DFT results

crystal; space group; case; functional; remark; result; experimental value
ZrFeZn5; P4/mmm, no. 123; -; r2SCAN; -; magnetic moment 0.3 μB per atom; -
VSeS; Pm, no. 6; spins alternating (010) planes; rev-vdW-DF2; -; magnetic moment 0.0 μB per atom; -
PbCd3S3Se; R3m, no. 160; -; r2SCAN; -; volume 29 Å³ per atom; -
CClN; Imm2, no. 44; -; AFQMC; -; cohesive energy 4.223 eV/atom; -
Ta2MnSe4; C2/m, no. 12; spins 120° spiral; HSE06; -; magnetic moment 0.0 μB per atom; -
Al2B6N5P3; P3m1; +2% uniaxial strain along [1-100]; r2SCAN; -; "lattice constant a 2.990 Å; lattice constant c 19.69 Å; density 3.117 g/cm³; mean distance to the nearest neighbour 1.702 Å; shortest distance from B to its first shell of neighbours 1.547 Å; longest distance from B to its first shell of neighbours 1.963 Å"; -
Ba2Pb4HfO8; I4/mmm, no. 139; at 6 GPa; N12-SX; -; theoretical band gap 1.8 eV; -
VMnCoPt; Pmmm; -; PBEsol; doubtful; "density 12.32 g/cm³; mean distance to the nearest neighbour 2.562 Å; lattice constant a 3.595 Å; lattice constant b 3.651 Å; lattice constant c 3.693 Å; mean distance from the Pt site to its 12 nearest neighbours 2.579 Å"; -
SiC2N4; Pn-3m, no. 224; +3% biaxial strain in the (001) plane; PBEsol+D3(BJ); -; volume 21 Å³ per atom; -
W4Cr3ReSn4; Amm2, no. 38; -; PET-OMat-S (machine-learned potential); -; volume 18 Å³ per atom; -
PuNi5; P6/mmm; +1% biaxial strain in the (0001) plane; r2SCAN; -; theoretical band gap 0.0 eV; -
Cs4RhO4; C2/m, no. 12; -; PBEsol; -; magnetic moment 0.3 μB per atom; -
anti-Ruddlesden–Popper Ca4As2O; I4/mmm, no. 139; +1.5% biaxial strain in the (100) plane; PET-MAD-S 1.6 (machine-learned potential); -; "energy relative to the unstrained cell 4.483 meV/atom; mean in-plane stress, positive in tension 2.050 GPa"; -
Ca7Bi3O2; I4/mmm, no. 139; +2.4% biaxial strain in the (001) plane; HSEsol; doubtful; energy relative to the unstrained cell 6.011 meV/atom; -
Fe2PdPt6; C2/m, no. 12; -; PBEsol; -; mean distance from the Pt site to its 12 nearest neighbours 2.731 Å; -
Pt6ZnSb; P4/mmm, no. 123; +2.4% biaxial strain in the (001) plane, other dimensions held; TM; -; density of states within about 0.2 eV of the Fermi level 0.596 states/eV per atom; -
Al2Ni; I41/amd; -; MACE-MPA-0 (machine-learned potential); -; volume 14 Å³ per atom; -
Ti2Ru2CoCuAl2; P-4m2; P-4m2 order with 33% unlike pairs; HSE06; doubtful: it includes the strain energy of another functional's geometry; energy relative to the P-4m2 order with 100% unlike pairs -26.42 meV/atom; -
RhCo6Pt; P-6m2; -; PBEsol; -; formation energy 0.0 eV per atom; -
ordered W0.25Mo0.75S1.5Se0.5; Imm2, no. 44; at 2 GPa; GFN1-xTB (tight binding); doubtful: it relaxed to a cell whose proportions differ from the given one's by over 8%; volume 17 Å³ per atom; -
C16H24B2P2; P-1; at 2 GPa; r²SCAN+D3(BJ); -; "lattice constant a 6.417 Å; lattice constant b 7.308 Å; lattice constant c 8.493 Å; density 1.371 g/cm³; mean distance to the nearest neighbour 1.153 Å; shortest distance from P to its first shell of neighbours 1.793 Å"; C16H24B2P2 (P-1): a = 6.761, b = 7.616, c = 9.075 Å (single crystal, 99 K, single-crystal X-ray diffraction, on the paper's own axes)
beta-divanadium pentoxide; -; -1% biaxial strain in the (001) plane; r²SCAN+D3(BJ); -; theoretical smallest direct gap 2.070 eV; unstrained V2O5 (Pmmn): smallest direct gap = 2.3 eV (powder, diffuse reflectance)
Hf3Rh2AuAl3; P-62m; -; r2SCAN; -; volume 17 Å³ per atom; -
Ti3MoCN; Amm2, no. 38; -; PBEsol; -; volume 12 Å³ per atom; -